Computed values

r2SCAN+rVV10 gives Sc(OH)2Br (P21/m) a volume of 11 Å³/atom.
HSE06 gives MgO3Pt (P6322) a volume of 11 Å³/atom.
r2SCAN gives Ti5GeSb2 (I4/mcm) a volume of 18 Å³/atom.
PBE gives Ag3NdTe3 (R-3) (no spin) a volume of 29 Å³/atom.
r2SCAN predicts that AlAsO4 (Pbcn) has a volume of 9 Å³/atom. As measured, AlAsO4 (P3121) has a volume of 13.68 Å³/atom (diffraction).
PBE predicts that Tm2Ir3PtB4 (C2) has a volume of 15 Å³/atom.
r2SCAN+U+rVV10 gives Br2Cl7Fe2K3 (C2) a volume of 26 Å³/atom.
r2SCAN+rVV10 predicts that As2Cu4K (R-3m) has a volume of 18 Å³/atom.
r2SCAN+rVV10 predicts that Ag2Cs2GeS4 (Fddd) has a volume of 31 Å³/atom.
r2SCAN+rVV10 gives Tl2AuTaTe4 (I-42m) a volume of 31 Å³/atom.
r2SCAN gives BNbNi (Pnma) a volume of 11 Å³/atom. Experimentally, BNbNi (Cmcm) has a volume of 11.41 Å³/atom (diffraction).
PBE gives Ca2MnO3Br (Cmcm) a volume of 16 Å³/atom.
r2SCAN gives K3Ag3As2 (R-3m) a volume of 28 Å³/atom. When K3Ag3As2 (R-3m) is measured, the volume is 27.64 Å³/atom (diffraction).
PBE0 predicts that K2LiSb2Sc (P-4m2) has a volume of 32 Å³/atom.
r2SCAN gives Au2NaSn (P63/mmc) a volume of 21 Å³/atom.
r2SCAN+rVV10 predicts that RbOH·3H2O (Cm) has a volume of 9 Å³/atom.
r2SCAN+U predicts that VMoO5 (P4/n) has a volume of 13 Å³/atom. As measured, VMoO5 (P4/n) has a volume of 13.30 Å³/atom (diffraction).
r2SCAN predicts that Nb3Re2RuGe3 (Ima2) has a volume of 16 Å³/atom.
r2SCAN predicts that antiperovskite Ti3InC (Pm-3m) has a volume of 15 Å³/atom.
r2SCAN predicts that Lu4Mn (P-3m1) has a volume of 26 Å³/atom.
PBE predicts that Zr3PdPt2Sn3 (P3m1) has a volume of 22 Å³/atom.
r2SCAN gives Gd2O2S3Th (I4mm) a volume of 20 Å³/atom.
PBE predicts that Bi2Li4Mg (I212121) has a volume of 22 Å³/atom.
r2SCAN predicts that Co2MnNPd (P4mm) has a volume of 12 Å³/atom.
r2SCAN+rVV10 gives KAcSn2O6 (I-42m) a volume of 13 Å³/atom.
r2SCAN+D4 gives As8S14 (P-1) a volume of 27 Å³/atom.
r2SCAN gives CsO12Se2Ta3 (P-3m1) a volume of 16 Å³/atom. In experiments on it, the volume is 15.47 Å³/atom (293 K, diffraction).
PBE gives CsCuSe4Sm2 (Cmcm) a volume of 29 Å³/atom. Experiment gives it a volume of 27.88 Å³/atom (diffraction).
PBE gives Ga2Li5 (R-3m) a volume of 16 Å³/atom.
r2SCAN+rVV10 predicts that NNaNi (P42/mmc) has a volume of 14 Å³/atom.
PBE predicts that CrCs4S4 (R3c) has a volume of 42 Å³/atom.
r2SCAN predicts that LaO9Ta3 (P-3m1) has a volume of 14 Å³/atom. Experimentally, LaO9Ta3 (Pnma) has a volume of 12.11 Å³/atom (diffraction).